Formula, Space group, System, Theory, Remark, Magnetic moment [μB per atom], lab value
triclinic Li2CuW2O8, P-1, -, revPBE, -, 0.1, -
orthorhombic FeCoNi, Imm2, +3% uniaxial strain along [010], LDA, doubtful, 1.4, "unstrained Fe0.3333Co0.3333Ni0.3333 (alloy, Fm-3m): saturation moment per atom = 1.7 μB (5 K, SQUID magnetometry)"
ErCoAuB2, I-4m2, on the lattice of ErCoCuB2, GGA-PBE, -, 0.5, -
rock-salt EuO, -, "+1% uniaxial strain along [111], other dimensions held", LAK, -, 3.5, "unstrained EuO (NaCl type, Fm-3m): saturation moment per atom = 3.4 μB (0 K)"
monoclinic MnSSe, P2/m, -, LDA, -, 0.9, -
HfTiCr2N4, P2/m, -, LDA (VWN), -, 0.5, -
CoPS3, -, sheet, HSEsol, -, 0.0, -
L10 MnPd, P4/mmm, -, r²SCAN, not the ground state, 2.3, -
tetragonal RuPdGe, P4/nmm, "+3% biaxial strain in the (001) plane, other dimensions held", GGA-PBE, -, 0.2, -
tetragonal Co6GaAl, P4/mmm, at 1.5 GPa, PW91, -, 1.0, -
ScTiCu2, P4/mmm, -, GGA-PBEsol, -, 0.1, -
Ru2CoNi, P-6m2, -, LDA, -, 0.2, -
tetragonal Li2VSe2, P-4m2, P-4m2 order with 33% unlike pairs, r²SCAN, -, 0.6, -
tetragonal KLaRu2O6, P4/mmm, -, MS2, -, 0.3, -
CrSBr, -, "isolated sheet, +2.4% uniaxial strain in its plane, at right angles to a shortest lattice vector, other dimensions held", WC, -, 1.0, -
CdCl2-type MnCl2, R-3m, on the lattice of CdCl2, rev-vdW-DF2, -, 1.7, -
SrMn2SbBi, P3m1, -, LDA, -, 0.0, -
rock-salt NdS, -, "+2.4% uniaxial strain along [001], other dimensions held", GGA-PBEsol, -, 1.8, -
orthorhombic FePtNi2, Pmm2, -, GGA-PBE, -, 1.2, -
CoPd, P-6m2, -, LDA, -, 1.1, "CoPd (alloy, Fm-3m): saturation moment per atom = 1.165 μB (magnetic induction)"
orthorhombic CrMn2Ni3P3, Amm2, -3% biaxial strain in the (010) plane, GGA-PBEsol, -, 0.7, -
tetragonal MnFeCo, I4mm, -1% uniaxial strain along [100], GGA-PBEsol, -, 2.1, -
Eu2OTe, R-3m, +1.6% uniaxial strain along [11-20], GGA-PBE, -, 3.5, -
B1 FeO, -, -1% biaxial strain in the (001) plane, GGA-PBEsol, -, 2.0, -
CrAsSe4, -, "isolated sheet, -1.5% biaxial strain in its plane", LDA, -, 0.3, -
trigonal RhCo4Ni, P3m1, +2.25% uniaxial strain along [1-100], BLYP, -, 1.3, -
VSnSe2S2, P3m1, -4.5% uniaxial strain along [1-100], PBE+D3(BJ), -, 0.2, -
monoclinic MnVBi2Br2, Pm, -, revPBE, not the ground state, 1.1, -
calcite-type VBO3, R-3c, +1.2% biaxial strain in the (0001) plane, GGA-PBEsol, -, 0.4, unstrained VBO3 (R-3c): net moment = 0.362 μB/atom (from static magnetisation)
orthorhombic Fe3Co4PtPd4, Pmm2, -2.25% biaxial strain in the (010) plane, r²SCAN, -, 1.5, -
orthorhombic MnFe2Co, Pmmm, -2.25% uniaxial strain along [100], SCAN, -, 2.2, -
Sb2FeGaO6, R3, -2% biaxial strain in the (0001) plane, GGA-PBE, -, 0.5, -